First-principles data

- Ti2Pt2Cu2InAl (P-4m2): rVV10 enthalpy of formation -0.56 eV per atom
- monoclinic bismuth selenide (C2/m): GFN1-xTB (tight binding) Γ-point frequency of the computational cell's topmost phonon branch 208.2 cm^-1
- tetragonal ordered GeAs0.25P0.75 (I4mm): HSEsol mean atomic volume 17.9 Å³/atom
- trigonal Ni2AlSi2 (P-3m1): r²SCAN mean atomic volume 12.5 Å³/atom
- La4S2TeSeH4 (C2/m), +1.5% biaxial strain in the (010) plane: SevenNet-0 (machine-learned potential) ΔE vs. the undeformed cell 3.275 meV atom⁻¹, average in-plane stress (tensile positive) 1.769 GPa
- B2NAs (R3m): GGA-PBEsol wavenumber of the lowest-lying optical phonon at the Brillouin zone centre (negative if imaginary) 117.2 cm^-1
- rhombohedral Ta2Fe3Mn (R-3m): HSEsol mean atomic volume 13.8 Å³/atom
- orthorhombic In3GaP3Sb (Pmm2): r2SCAN+SOC mean atomic volume 26.3 Å³/atom
- trigonal germanium ditelluride (P-3m1): r²SCAN computed bandgap 0.00 eV; vs measured: GeTe2 (phase not stated): optical gap = 0.7 eV (film, crystallised by annealing at 200 C, 100 nm thick, Tauc plot)
- trigonal In2Ga2AsP3 (P3m1): r²SCAN enthalpy of formation -0.38 eV per atom
- Na2HgBr3Cl (Cm): GGA-PBEsol enthalpy of formation -1.20 eV per atom
- RuIr7 (Fm-3m): GGA-PBEsol Voigt–Reuss–Hill shear modulus 248.8 GPa, VRH-averaged elastic modulus E 613.5 GPa, second-order elastic constant C11 647.5 GPa, second-order elastic constant C12 250.9 GPa, second-order elastic constant C44 289.5 GPa, ν (Hill average) 0.233
- trigonal Sc2Au3Zn (P-3m1): LDA mean atomic volume 17.1 Å³/atom
- monoclinic K2AcSbSe4 (P2/m), in the unit cell of K2AcSbTe4: r2SCAN+SOC computed bandgap 1.15 eV
- K2PbSeSO8 (R3m): r²SCAN harmonic mean of the directional hole effective masses 2.967 m_e, Γ-point frequency of the computational cell's topmost phonon branch 1118 cm^-1
- rhombohedral ScInSSe (R3m): AK13 effective mass of electrons 0.49 m_e
- orthorhombic Ga3AlBSb5 (Imm2): PET-OMAD-S (machine-learned potential) bulk modulus B_0 57 GPa
- XA-type Fe2CoSi, +1.5% equibiaxial strain in (001), other strain components zero: HSE (remark: doubtful: the run may have ended in a false, metastable or unconverged electronic or spin state) net magnetization 1.69 μB/atom; vs measured: unstrained Fe2CoSi (F-43m): saturation moment per atom = 1.22 μB (polycrystal, 5 K, SQUID magnetometry at 5 T)
- cubic Ba2IrNiO6 (Fm-3m): GGA-PBEsol second-order elastic constant C44 85.85 GPa, max. atomic spin moment m_s 1.675 Bohr magnetons, ν (Hill average) 0.296, polycrystalline longitudinal elastic wave velocity v_l 5.457 km s⁻¹, polycrystalline transverse sound velocity 2.936 km s⁻¹, θ_D from elastic constants 419.3 K
- NiCu7 (Fm-3m): r²SCAN bulk resistivity at room temperature 2.6 μΩ-cm
- t-hafnium oxide, +2.4% isotropic strain within the (100) plane: r²SCAN ΔE vs. the undeformed cell 10.52 meV atom⁻¹, average in-plane stress (tensile positive) 5.868 GPa
- Ga2BiSbO8 (Cmmm): GGA-PBEsol mean atomic volume 11.3 Å³/atom
- monoclinic Ge2P3N (P21): HSEsol computed bandgap 0.00 eV
- SrNiC (P42/mmc): GGA-PBEsol mean atomic volume 17.4 Å³/atom